Computed values

compound  space group  case  theory  remark  result  observed
Ge5 Si7  #146  P$_{Ge}$ defect (site 5 of 5), 1 in 10  DFT (LDA)  -  calculated width of the largest electronic gap close to E$_{F}$ 0.293 eV; calculated E$_{LUMO}$ − E$_{HOMO}$ 0.000 eV  -
SiSn  R-3m  -  AM05  -  calculated width of the largest electronic gap close to E$_{F}$ 0.464 eV; calculated E$_{LUMO}$ − E$_{HOMO}$ 0.464 eV  -
WMoSe2Te2  P-6m2  -  HSE06@PBE  -  calculated width of the largest electronic gap close to E$_{F}$ 1.234 eV; calculated E$_{LUMO}$ − E$_{HOMO}$ 1.234 eV  -
Bi2 O10 Se3  #15  V$_{O}^{×}$ defect (site 2 of 5), 30-atom cell  DFT-PBE  -  calculated width of the largest electronic gap close to E$_{F}$ 3.192 eV; calculated E$_{LUMO}$ − E$_{HOMO}$ 3.192 eV  -
Cu2 In2 S3 Se1  #5  Br$_{S}$ defect (site 1 of 2), 1 in 12  DFT-r2SCAN  -  calculated width of the largest electronic gap close to E$_{F}$ 0.215 eV; calculated E$_{LUMO}$ − E$_{HOMO}$ 0.000 eV  CuInS1.5Se0.5 (alloy, I-42d): band gap 1.3 eV (film, spray pyrolysis)
S7 Se1 W4  #156  -  r2SCAN+rVV10  -  calculated width of the largest electronic gap close to E$_{F}$ 0.837 eV; calculated E$_{LUMO}$ − E$_{HOMO}$ 0.837 eV  -
As2 Te3  -  freestanding sheet  HSE03  -  calculated width of the largest electronic gap close to E$_{F}$ 0.900 eV; calculated E$_{LUMO}$ − E$_{HOMO}$ 0.900 eV  -
Al2 C1 S1  #160  As$_{C}$ defect, under -2% of biaxial strain in the (0001) plane (on the ordered crystal's own axes), 1 in 7  HSEsol  -  calculated width of the largest electronic gap close to E$_{F}$ 1.255 eV; calculated E$_{LUMO}$ − E$_{HOMO}$ 0.000 eV  -
Bi1 I2 La1 O2  -  freestanding sheet  TPSS  -  calculated width of the largest electronic gap close to E$_{F}$ 1.690 eV; calculated E$_{LUMO}$ − E$_{HOMO}$ 1.690 eV  -
anti-PbCl2-type Cs$_{2}$Se  -  -  r2SCAN+D3(BJ)  -  calculated width of the largest electronic gap close to E$_{F}$ 2.429 eV; calculated E$_{LUMO}$ − E$_{HOMO}$ 2.429 eV  -
Al4 Ga1 P5  #8  -  DFT-r2SCAN  -  calculated width of the largest electronic gap close to E$_{F}$ 1.869 eV; calculated E$_{LUMO}$ − E$_{HOMO}$ 1.869 eV  -
H1 Li4 N1  #15  C$_{N}$ defect, 1 in 4  DFT-PBE  -  calculated width of the largest electronic gap close to E$_{F}$ 0.916 eV; calculated E$_{LUMO}$ − E$_{HOMO}$ 0.046 eV  -
O6 Pb2 Ti1 Zr1  #6  -  DFT-HSE06  -  calculated width of the largest electronic gap close to E$_{F}$ 3.620 eV; calculated E$_{LUMO}$ − E$_{HOMO}$ 3.620 eV  -
Ga3 In1 N4  #186  -  HSE06@PBE  -  calculated width of the largest electronic gap close to E$_{F}$ 2.112 eV; calculated E$_{LUMO}$ − E$_{HOMO}$ 2.112 eV  In0.25Ga0.75N (alloy, wurtzite, P63mc): band gap 2.71 eV (film, spectroscopic ellipsometry)
MgZnO2  R-3m  neutral Zn vacancy, under -3% of biaxial strain in the (0001) plane ({111} on the underlying cubic axes), 28-atom cell  DFT-HSE06  -  calculated width of the largest electronic gap close to E$_{F}$ 4.559 eV; calculated E$_{LUMO}$ − E$_{HOMO}$ 0.000 eV; largest local spin magnetic moment μ$_{spin}$ 0.166 Bohr magnetons  MgZnO2 (alloy, P63mc): band gap 4.5 eV (film)
rock-salt SrS  -  -  HSE06@PBE  -  calculated width of the largest electronic gap close to E$_{F}$ 3.558 eV; calculated E$_{LUMO}$ − E$_{HOMO}$ 3.558 eV  band gap 4.1 eV
Mo2S2SeTe  P3m1  -  SCAN  -  calculated width of the largest electronic gap close to E$_{F}$ 0.354 eV; calculated E$_{LUMO}$ − E$_{HOMO}$ 0.354 eV  -
Hf1 O4 Ti1  #12  -  DFT-PBEsol  -  calculated width of the largest electronic gap close to E$_{F}$ 3.240 eV; calculated E$_{LUMO}$ − E$_{HOMO}$ 3.240 eV  Hf1 O4 Ti1 (orthorhombic, Pbcn): optical gap 3.42 eV (film, annealed, indirect allowed transition, XPS Hf:Ti 0.38:0.62, optical absorption)
Al2 S1 Se1  #187  -  PBE0@PBE  -  calculated width of the largest electronic gap close to E$_{F}$ 2.582 eV; calculated E$_{LUMO}$ − E$_{HOMO}$ 2.582 eV  -
SiSe2  Ibam  -  PBE+D3(BJ)  -  calculated width of the largest electronic gap close to E$_{F}$ 1.483 eV; calculated E$_{LUMO}$ − E$_{HOMO}$ 1.483 eV  SiSe2 (phase not stated): band gap 2.4 eV
Al1 Se1  #187  -  rev-vdW-DF2  -  calculated width of the largest electronic gap close to E$_{F}$ 1.175 eV; calculated E$_{LUMO}$ − E$_{HOMO}$ 1.175 eV  -
Ag1 F2 H1  #166  V$_{F}^{×}$ defect, 52-atom cell  PBE0  doubtful  calculated width of the largest electronic gap close to E$_{F}$ 1.805 eV  -
Ga3 Mg2 O8 Sc1  #8  Al$_{Ga}$ defect (site 3 of 3), 1 in 6  DFT-PBE  -  calculated width of the largest electronic gap close to E$_{F}$ 2.656 eV; calculated E$_{LUMO}$ − E$_{HOMO}$ 2.656 eV  -
Nb1 O8 Sc1 Si2  #119  -  DFT-HSE06  -  calculated width of the largest electronic gap close to E$_{F}$ 4.428 eV; calculated E$_{LUMO}$ − E$_{HOMO}$ 4.428 eV  -